First-principles data

Task: estimate the PBE+D3(BJ) result for tetragonal MgHgI₄ in P-4m2.
Answer: V/N 39.9 Å^3/atom

Task: estimate the PET-MAD-S 1.6 (machine-learned potential) result for C14 HfAl2 in P63/mmc.
Answer: V/N 17.0 Å^3/atom

Task: estimate the PBEsol result for hexagonal TiCo₆Ge₆ in P6/mmm ((0001)-plane biaxial strain: -3%).
Answer: V/N 12.0 Å^3/atom

Q: What does LDA give for monoclinic InSb₃SeTe₅ in Pm?
A: The V/N is 29.5 Å^3/atom.

Task: estimate the LAK result for tetragonal TiO₂ in P4₂/nmc (under 16 GPa).
Answer: V/N 9.3 Å^3/atom
When TiO2 (P42/mnm) at ambient pressure is measured, the volume is 10.41 Å³/atom (diffraction).

Task: estimate the r2SCAN+D3(BJ) result for hexagonal ZnGeN₂ in P-6m2.
Answer: V/N 12.7 Å^3/atom
In the lab, ZnGeN2 (Pna21) shows a volume of 11.40 Å³/atom (diffraction).

Q: What does r2SCAN give for rhombohedral ScAlN₂ in R-3m?
A: The V/N is 9.8 Å^3/atom.

Q: What does GFN1-xTB (tight binding) give for hexagonal-diamond Ge?
A: The V/N is 24.3 Å^3/atom.
Experimentally, Ge (Fd-3m) has a volume of 22.63 Å³/atom (298 K, diffraction).